Simulation summary

Task: estimate the r2SCAN+rVV10 result for Ag2CdGeSe4 [I-4].
Answer: atomic volume 26.0 Å³ per atom

Q: What does r2SCAN give for RhIr4Cd2SiB2 [P4/mbm, tetragonal]?
A: The atomic volume is 13.1 Å³ per atom.

Task: estimate the r2SCAN+U result for Sr7Cu6Ti6O17S6 [Immm, orthorhombic].
Answer: atomic volume 13.8 Å³ per atom

Task: estimate the r2SCAN result for B7C2N7 [Cm, monoclinic].
Answer: atomic volume 9.3 Å³ per atom

Q: What does r2SCAN give for chalcopyrite CdSiAs2?
A: The atomic volume is 23.9 Å³ per atom.

Q: What does r2SCAN give for ordered OsGe0.25Si0.75 [R3, rhombohedral]?
A: The atomic volume is 13.8 Å³ per atom.

Task: estimate the r2SCAN result for SrBi7V8O32 [P1] (no spin).
Answer: atomic volume 13.4 Å³ per atom

Q: What does r2SCAN+rVV10 give for Ba5PS3 [P2/m, monoclinic]?
A: The atomic volume is 37.6 Å³ per atom.

Task: estimate the r2SCAN result for NdPaO4 [I4_1/amd, tetragonal].
Answer: atomic volume 13.7 Å³ per atom

Task: estimate the r2SCAN result for spinel CdCr2O4 [Fd-3m].
Answer: atomic volume 11.4 Å³ per atom
In experiments on it, the volume is 11.34 Å³/atom (diffraction).

Task: estimate the r2SCAN result for KTi3C2O2 [R-3m, rhombohedral].
Answer: atomic volume 11.2 Å³ per atom

Task: estimate the r2SCAN+rVV10 result for Sn2Se3 [C2/m, monoclinic].
Answer: atomic volume 28.2 Å³ per atom

Q: What does r2SCAN give for NbMo3Co4Si4 [Pm, monoclinic]?
A: The atomic volume is 12.6 Å³ per atom.

Q: What does r2SCAN give for NaPd4Si4 [I4/m, tetragonal]?
A: The atomic volume is 18.1 Å³ per atom.

Q: What does r2SCAN+rVV10 give for La3SbP2 [Immm]?
A: The atomic volume is 30.0 Å³ per atom.

Task: estimate the r2SCAN+rVV10 result for RbHfON [P4/nmm, tetragonal].
Answer: atomic volume 17.8 Å³ per atom

Q: What does r2SCAN+rVV10 give for Y3Ge4Br [Pmmn]?
A: The atomic volume is 22.3 Å³ per atom.

Q: What does r2SCAN give for KSr3Ir2Ta2O12 [Pn-3, cubic]?
A: The atomic volume is 12.6 Å³ per atom.

Q: What does rev-vdW-DF2 give for Ta2Bi [P4/nmm]?
A: The atomic volume is 22.5 Å³ per atom.

Q: What does r2SCAN+rVV10 give for Te17Se12 [P1, triclinic]?
A: The atomic volume is 34.8 Å³ per atom.

Q: What does r2SCAN+U give for Tl4Ca8FeTiNb10O39 [P1, triclinic]?
A: The atomic volume is 14.1 Å³ per atom.

Task: estimate the r2SCAN+rVV10 result for Cu6Ge4Si6P12S [I-43m, cubic].
Answer: atomic volume 17.6 Å³ per atom

Q: What does r2SCAN+rVV10 give for ScTe [P4/nmm, tetragonal] (treated as non-magnetic)?
A: The atomic volume is 25.1 Å³ per atom.
Experiment gives ScTe (P63/mmc) a volume of 24.71 Å³/atom (293 K, diffraction).

Q: What does r2SCAN give for Fe4GaAl5 [Pmmm]?
A: The atomic volume is 12.9 Å³ per atom.